Simulation summary

DFT (PBEsol) gives NpSb [Fm-3m] a DOS within ~0.2 eV of EF of 4.192 states/eV per atom, an average Fermi velocity of 0.655 10⁵ m/s, a spin polarisation near the Fermi level of 96.49 % and a largest atomic spin magnetic moment of 3.600 Bohr magnetons. Experiment gives it an ordered moment of 2.5 μB (polycrystal, for Np).
vdW-DF2 gives a neutral sulfur vacancy (next to 1 Sn and 2 W) in a sheet of MoS₆SnW (27-atom supercell) a conduction band minimum below the vacuum level of 5.27 eV.
SOGGA predicts that an isolated sheet of PtS₂Se₄Ta₂ (remark: doubtful) has a work function φ of 5.16 eV.
BEEF-vdW predicts that Ga₂Hf₃Si₄Ti [Cm] has a volume of 16.6 Å³/atom.